DFT results

Compound, Space group, Case, Method, Remark, Result, experimental value
In2S3, R-3c, -, r²SCAN, without LO-TO splitting, ω_max(Γ) 341 cm^-1, "In2S3 (tetragonal defect spinel, I41/amd): highest zone-centre phonon 367 cm⁻¹ (Raman scattering)"
Al3Cu2La, "P6/mmm, No. 191", -, HSE12s, -, bulk elastic modulus 89 GPa, -
beta1-AlCu3, -, -, LDA, -, density of states N(E) averaged over approximately EF ± 0.2 eV 0.252 states/eV per atom; ⟨vF⟩ 12.16 10⁵ m/s, -
Al2GeS, "I-42d, No. 122", -, PET-MAD-S 1.6 (machine-learned potential), -, volume 21.8 Å³ per atom, -
ordered Ga0.25Al0.75N, "R3m, No. 160", at 12 GPa, GGA-PBEsol, without LO-TO splitting, ω_max(Γ) 867 cm^-1, -
In2GaAs2Sb, "P3m1, No. 156", -, GGA-PBEsol, -, density of states N(E) averaged over approximately EF ± 0.2 eV 0.080 states/eV per atom, -
ZrRhPdAl, F-43m, -, LDA, -, density of states N(E) averaged over approximately EF ± 0.2 eV 0.672 states/eV per atom; ⟨vF⟩ 3.971 10⁵ m/s, -
PtLaGe3, "I4mm, No. 107", -, HSE06, -, volume 20.2 Å³ per atom, -
CSi3, "Cm, No. 8", -, PET-OMAD-S (machine-learned potential), -, Γ-point frequency of the computational cell's topmost phonon branch 742.5 cm^-1, -
GaZnMo4C2, "P-6m2, No. 187", -, GGA-PBEsol, -, frequency of the lowest Γ-point optical mode (negative values denote imaginary frequencies) 78.32 cm^-1; 300 K lattice-scattering resistivity in the basal plane 17.97 uOhm cm; c-axis electron-phonon resistivity at room temperature 86.70 uOhm cm; λep 0.526; electron mean free path (EMFP) at room temperature 4.834 nm, -
ordered Cd0.25Hg0.75S, "P-43m, No. 215", -, HSE12, -, calculated energy band gap 1.11 eV, -
GaLiSSe, "I2_12_12_1, No. 24", -, HSE06+BSE, -, refractive index at 589 nm including excitonic effects 2.572, -